First-principles data

At the DD-RSH-CAM level, macedonite (PbTiO<sub>3</sub>) shows a computed energy gap of 3.84 eV. At the r2SCAN level, MgCu<sub>4</sub>Sn (F-43m) (+2% biaxial strain in the (001) plane, other dimensions held) shows a density of electronic states g(E) within roughly 0.2 eV on either side of the Fermi level of 0.148 states/eV per atom, an energy difference ΔE with respect to the unstrained lattice of 8.996 meV/atom and a mean in-plane stress (negative in compression) of 4.777 GPa. According to r2SCAN, LaBiRuAlO6 (R3) (at 3 GPa) (remark: doubtful: two programs disagree under PBEsol) has a minimum first-shell coordination distance d<sub>min</sub> of Bi of 2.357 Å and a d<sub>max</sub> from Bi to its first coordination shell of 2.408 Å. According to r2SCAN, Sr<sub>2</sub>CdSe<sub>3</sub> (Immm) (remark: without LO-TO splitting) has a highest-frequency Γ mode without LO–TO splitting of 167 cm⁻¹. According to N12-SX, WN<sub>2</sub> (P-6m2) (+1.2% biaxial strain in the (10-10) plane) has a computed smallest valence-to-conduction band gap at the same k-point of 2.013 eV. At the r²SCAN+SOC level, ordered BaS<sub>0.25</sub>Se<sub>0.75</sub> (Pmmm) shows a V/N of 35.8 Å^3/atom. According to HISS, cubic perovskite SrFeO<sub>3</sub> (remark: without LO-TO splitting) has a highest-frequency Γ mode without LO–TO splitting of 553 cm⁻¹. Measurements on it find a highest zone-centre phonon of 559 cm⁻¹ (cubic perovskite, 300 K, far-infrared ellipsometry). At the HSE06 level, RbYIn<sub>2</sub>F<sub>6</sub> (R3) (at 3 GPa) (remark: without LO-TO splitting) shows a highest-frequency Γ mode without LO–TO splitting of 464 cm⁻¹. According to r²SCAN+SOC, PbZn3S2Te2 (R3m) has a density of electronic states g(E) within roughly 0.2 eV on either side of the Fermi level of 0.213 states/eV per atom. According to LDA, GaAsTe2 (R-3m) has a density of electronic states g(E) within roughly 0.2 eV on either side of the Fermi level of 0.181 states/eV per atom and a Fermi-surface average of v<sub>F</sub> of 5.061 10⁵ m/s. According to SOGGA11-X, TaS<sub>2</sub>H (R3m) has a computed smallest valence-to-conduction band gap at the same k-point of 4.616 eV. According to PET-OMat-S (machine-learned potential), AgTlTe (P-6m2) has a θ<sub>D</sub>^el of 118.6 K. According to HSE06, Al<sub>2</sub>Te<sub>3</sub> (I4<sub>1</sub>md) has a computed smallest valence-to-conduction band gap at the same k-point of 2.699 eV. As measured, Al2Te3 (hexagonal, P63mc) has a band gap of 2.2 eV. According to rVV10, Sn<sub>3</sub>Se<sub>2</sub>I<sub>2</sub> (C2/m) has an electron band mass of 0.24 m₀. According to PET-MAD-S 1.6 (machine-learned potential), Nb6WAl (Cmmm) has a lowest optical-branch frequency at the BZ center (negative for an imaginary mode) of 86.68 cm⁻¹. At the PBEsol+D3(BJ)-ATM level, Rb<sub>2</sub>SeCl<sub>4</sub>IBr (I4mm) shows an electron band mass of 0.34 m₀. According to PBEsol, HgPb3S2Se2 (Pmm2) (remark: without LO-TO splitting) has a highest-frequency Γ mode without LO–TO splitting of 184 cm⁻¹. At the HSE06 level, ilmenite-type LiNbO3 (R-3) (+2% biaxial strain in the (11-20) plane) shows a lattice parameter c of 14.58 Å, a ρ<sub>calc</sub> of 4.284 g/cm3, an average nearest-neighbor distance of 1.923 Å, a minimum first-shell coordination distance d<sub>min</sub> of O of 1.867 Å, a d<sub>max</sub> from O to its first coordination shell of 2.354 Å and a lattice strain perpendicular to the (11-20) planes of -1.158 %. Experimentally, unstrained LiNbO3 (R-3) has a = 5.212, c = 14.356 Å (powder, Powder X-ray Rietveld refinement). Experimentally, unstrained LiNbO3 (R3c) has a density of 4.647 g/cm³ (single crystal, congruent composition, Li/Nb = 0.944). At the r2SCAN level, ordered In<sub>0.25</sub>Al<sub>0.75</sub>P (Amm2) (at 3 GPa) (remark: without LO-TO splitting) shows a highest-frequency Γ mode without LO–TO splitting of 456 cm⁻¹. According to EAM (force field), WCo<sub>3</sub>Al<sub>2</sub> (P4/mmm) (-1.5% biaxial strain in the (001) plane) (remark: doubtful: it relaxed to a cell whose proportions differ from the given one's by over 8%; without LO-TO splitting) has a highest-frequency Γ mode without LO–TO splitting of 291 cm⁻¹. At the PBEsol level, Sr<sub>2</sub>ThLi<sub>2</sub>Se<sub>5</sub> (C2/m) (remark: without LO-TO splitting) shows a highest-frequency Γ mode without LO–TO splitting of 379 cm⁻¹. At the PBEsol level, ZrNbSi<sub>2</sub>As<sub>2</sub> (P4mm) shows a V/N of 16.7 Å^3/atom. According to AM05, Zr<sub>2</sub>Pd<sub>3</sub>Ag (P4mm) has a density of electronic states g(E) within roughly 0.4 eV on either side of the Fermi level of 0.449 states/eV per atom. At the PET-OMat-S (machine-learned potential) level, KGdTe2 (R-3m) (+0.8% uniaxial strain along [0001]) shows a lowest optical-branch frequency at the BZ center (negative for an imaginary mode) of 83.49 cm⁻¹.